Calculated properties

formula & space group & system & method & remark & result & experiment \\
\hline
RuCoNiAl3 & P3m1 & - & PBE & - & a-axis length 4.128 Å; unit-cell parameter c 5.061 Å; mass per unit volume 6.662 g/cc; mean NN distance 2.500 Å & - \\
tetragonal HfSc$_2$SnO$_6$ & #123 & at 6 gigapascals & PBE & - & a-axis length 3.878 Å; unit-cell parameter c 8.161 Å; mass per unit volume 6.538 g/cc; mean NN distance 2.121 Å; mean distance between the scandium site and the 6 closest atoms 2.003 Å & - \\
monoclinic Ag$_2$GeO$_2$ & #15 & +3% strain applied along the [001] axis & PBEsol & - & a-axis length 8.095 Å; lattice parameter b 8.510 Å; unit-cell parameter c 5.695 Å; mass per unit volume 6.941 g/cc; mean NN distance 1.993 Å; shortest O–neighbor distance in the first coordination shell 1.918 Å & - \\
trigonal ordered WS$_{0.5}$Se$_{1.5}$ & #156 & -0.5% strain applied along the [1$\bar{1}$00] axis & PBE+D3(BJ) & - & a-axis length 3.232 Å; unit-cell parameter c 12.62 Å; mass per unit volume 9.230 g/cc; mean NN distance 2.489 Å; shortest W–neighbor distance in the first coordination shell 2.415 Å; maximum first-shell bond length around tungsten 2.536 Å & - \\
tetragonal AlAgRe$_2$ & #123 & - & r2SCAN & - & a-axis length 2.925 Å; unit-cell parameter c 6.962 Å; mass per unit volume 14.14 g/cc; mean NN distance 2.645 Å & - \\
VTiSi2 & Cmmm & -1.5% uniaxial strain along [001] & r2SCAN & - & a-axis length 3.486 Å; lattice parameter b 4.242 Å; unit-cell parameter c 7.321 Å; mass per unit volume 4.754 g/cc; mean NN distance 2.502 Å; shortest Si–neighbor distance in the first coordination shell 2.476 Å & - \\
monoclinic Ta$_2$ScLuO$_8$ & #3 & under biaxial strain of -1.5% in the (001) plane & PBEsol & - & a-axis length 4.816 Å; lattice parameter b 5.593 Å; unit-cell parameter c 5.207 Å; mass per unit volume 8.415 g/cc; mean NN distance 1.957 Å; shortest Sc–neighbor distance in the first coordination shell 2.090 Å & - \\
Sr2HfMnO6 & P4/mmm & +1.2% biaxial strain in the (001) plane & PBEsol & not the ground state & a-axis length 4.036 Å; unit-cell parameter c 7.754 Å; mass per unit volume 6.634 g/cc; mean NN distance 2.098 Å; shortest Hf–neighbor distance in the first coordination shell 2.018 Å; maximum first-shell bond length around hafnium 2.052 Å & - \\
orthorhombic Mn$_2$Fe$_2$O$_7$ & #43 & - & PBE+U & - & a-axis length 8.958 Å; lattice parameter b 19.28 Å; unit-cell parameter c 6.649 Å & - \\
Cu2AuAg & Pmm2 & -1% biaxial strain in the (001) plane & PBEsol & - & a-axis length 2.723 Å; lattice parameter b 4.288 Å; unit-cell parameter c 4.875 Å; mass per unit volume 12.60 g/cc; mean NN distance 2.667 Å; shortest Ag–neighbor distance in the first coordination shell 2.672 Å & - \\
orthorhombic AlCuSiO$_4$ & #24 & at 3 gigapascals & r2SCAN & - & a-axis length 6.637 Å; lattice parameter b 6.682 Å; unit-cell parameter c 6.702 Å; mass per unit volume 4.081 g/cc; mean NN distance 1.702 Å & - \\
liberite (lithium beryllium silicate) & - & +1.5% strain applied along the [010] axis & PBEsol & - & a-axis length 4.695 Å; lattice parameter b 5.018 Å; unit-cell parameter c 7.666 Å; mass per unit volume 2.675 g/cc; mean NN distance 1.717 Å; shortest O–neighbor distance in the first coordination shell 1.638 Å & Li2BeSiO4 (Pc): a = 4.702 Å (single crystal, single-crystal X-ray diffraction, on the paper's own axes); unstrained Li2BeSiO4 (liberite, Pc): density 2.688 g/cm³ \\
monoclinic ordered CuIn$_{0.25}$Ga$_{0.75}$O$_2$ & #12 & under biaxial strain of +0.8% in the (001) plane & LDA & - & a-axis length 23.39 Å; lattice parameter b 3.036 Å; unit-cell parameter c 5.228 Å; mass per unit volume 6.505 g/cc; mean NN distance 1.866 Å; shortest Cu–neighbor distance in the first coordination shell 1.813 Å & - \\
SnSi6C7 & R3m & +2% biaxial strain in the (11-20) plane & PBE & - & a-axis length 3.208 Å; unit-cell parameter c 55.71 Å; mass per unit volume 3.774 g/cc; mean NN distance 1.934 Å; shortest Sn–neighbor distance in the first coordination shell 2.076 Å; maximum first-shell bond length around tin 2.265 Å & - \\
C15 Ni$_2$Ca & #227 & - & PBEsol & - & a-axis length 7.071 Å; mass per unit volume 5.918 g/cc; mean NN distance 2.644 Å & a = 7.241 Å (297 K, powder XRD) \\
hexagonal Pb$_2$Mn$_3$Gd & #191 & - & PBE+U & - & a-axis length 9.968 Å; unit-cell parameter c 4.527 Å & - \\
orthorhombic Al$_3$YLa$_2$O$_9$ & #65 & under biaxial strain of +2.4% in the (001) plane & PBE & - & a-axis length 5.476 Å; lattice parameter b 16.41 Å; unit-cell parameter c 3.716 Å; mass per unit volume 5.885 g/cc; mean NN distance 2.053 Å; shortest La–neighbor distance in the first coordination shell 2.693 Å & - \\
trigonal ordered Ge$_{0.9375}$Si$_{0.0625}$ & #156 & under biaxial strain of +1.2% in the (0001) plane & PBE & - & a-axis length 4.108 Å; unit-cell parameter c 26.48 Å; mass per unit volume 4.797 g/cc; mean NN distance 2.494 Å; shortest Si–neighbor distance in the first coordination shell 2.457 Å; maximum first-shell bond length around silicon 2.490 Å & - \\
MnP-type NiSi & Pnma & -2% biaxial strain in the (001) plane & PBE & - & a-axis length 5.087 Å; lattice parameter b 3.290 Å; unit-cell parameter c 5.747 Å; mass per unit volume 5.991 g/cc; mean NN distance 2.276 Å; shortest Si–neighbor distance in the first coordination shell 2.276 Å & NiSi (Pnma): a = 5.182, b = 3.334, c = 5.619 Å (powder X-ray diffraction, on the paper's own axes); unstrained NiSi (orthorhombic, Pnma): density 5.92 g/cm³ (theoretical density) \\
orthorhombic ordered Ba$_{0.5}$Sr$_{0.5}$Zr$_{0.5}$Hf$_{0.5}$O$_3$ & #47 & at 2.5 gigapascals & PBEsol & - & a-axis length 4.122 Å; lattice parameter b 5.832 Å; unit-cell parameter c 5.835 Å; mass per unit volume 6.992 g/cc; mean NN distance 2.226 Å; shortest Sr–neighbor distance in the first coordination shell 2.897 Å & - \\
tetragonal WSnO$_5$ & #107 & at 3 gigapascals & PBE & - & a-axis length 5.325 Å; unit-cell parameter c 9.177 Å; mass per unit volume 4.882 g/cc; mean NN distance 1.861 Å; shortest Sn–neighbor distance in the first coordination shell 1.985 Å; maximum first-shell bond length around tin 2.001 Å & - \\
orthorhombic Ti$_2$LaKO$_6$ & #25 & - & PBEsol & - & a-axis length 3.887 Å; lattice parameter b 7.804 Å; unit-cell parameter c 3.887 Å; mass per unit volume 5.207 g/cc; mean NN distance 2.087 Å & - \\
cubic perovskite rubidium germanium iodide & - & - & PBEsol & - & a-axis length 5.807 Å; mass per unit volume 4.569 g/cc; mean NN distance 3.144 Å & a = 5.994 Å (diffraction) \\
D022 Al$_3$Mo & - & - & PBEsol & - & a-axis length 3.775 Å; unit-cell parameter c 8.317 Å; mass per unit volume 4.955 g/cc; mean NN distance 2.670 Å; shortest Mo–neighbor distance in the first coordination shell 2.670 Å; maximum first-shell bond length around molybdenum 2.808 Å & - \\
monoclinic cobalt tantalate & #12 & under biaxial strain of -2.4% in the (001) plane & PBEsol & - & a-axis length 9.562 Å; lattice parameter b 3.663 Å; unit-cell parameter c 6.596 Å; mass per unit volume 8.139 g/cc; mean NN distance 1.873 Å; shortest Ta–neighbor distance in the first coordination shell 1.826 Å & - \\
Zr3TiO8 & Pmm2 & - & PBEsol & - & a-axis length 3.536 Å; lattice parameter b 7.079 Å; unit-cell parameter c 5.181 Å; mass per unit volume 5.755 g/cc; mean NN distance 2.002 Å & - \\
orthorhombic HfSi$_2$O$_6$ & #21 & -2% strain applied along the [010] axis & PBE & - & a-axis length 5.226 Å; lattice parameter b 9.703 Å; unit-cell parameter c 6.085 Å; mass per unit volume 3.559 g/cc; mean NN distance 1.663 Å; shortest Hf–neighbor distance in the first coordination shell 1.944 Å & - \\
D019 Ti3Ga & P63/mmc & - & PBEsol & - & a-axis length 5.620 Å; unit-cell parameter c 4.595 Å; mass per unit volume 5.636 g/cc; mean NN distance 2.760 Å; shortest Ga–neighbor distance in the first coordination shell 2.792 Å; maximum first-shell bond length around gallium 2.810 Å & a = 5.742, c = 4.635 Å (diffraction) \\
HfGeSi2O8 & Pmmm & - & r2SCAN & - & a-axis length 2.856 Å; lattice parameter b 6.299 Å; unit-cell parameter c 6.308 Å; mass per unit volume 6.369 g/cc; mean NN distance 1.841 Å; shortest O–neighbor distance in the first coordination shell 1.800 Å & - \\
Sr2SnZrO6 & P4/mmm & - & PBE & - & a-axis length 4.152 Å; unit-cell parameter c 8.235 Å; mass per unit volume 5.629 g/cc; mean NN distance 2.229 Å & - \\
orthorhombic ordered K$_{0.75}$Li$_{0.25}$Ge & #62 & - & PBEsol & - & a-axis length 7.635 Å; lattice parameter b 9.748 Å; unit-cell parameter c 12.33 Å; mass per unit volume 3.003 g/cc; mean NN distance 2.892 Å & - \\
monoclinic Sn$_4$Ni$_3$ & #12 & - & PBEsol & - & a-axis length 12.12 Å; lattice parameter b 4.034 Å; unit-cell parameter c 5.188 Å; mass per unit volume 8.838 g/cc; mean NN distance 2.570 Å; conventional unit cell angle β 105.3 ° & a = 12.214, b = 4.06, c = 5.219 Å (diffraction, on the paper's own axes), density 8.65 g/cm³ (298 K) \\